vdW-DF2 run on stannite-type copper zinc germanium selenide finished: V/N = 25.0 A^3/atom; vs experiment: volume = 21.73 Å³/atom (diffraction)
LDA run on B20 chromium monosilicide finished: V/N = 11.5 A^3/atom; vs experiment: volume = 12.33 Å³/atom (diffraction)
MS2 run on orthorhombic PdS2 (Pbca) finished: V/N = 20.5 A^3/atom; vs experiment: volume = 18.99 Å³/atom (diffraction)
SCAN run on Ga2Sn2S5 (#33) finished: V/N = 23.9 A^3/atom; vs experiment: volume = 23.33 Å³/atom (diffraction)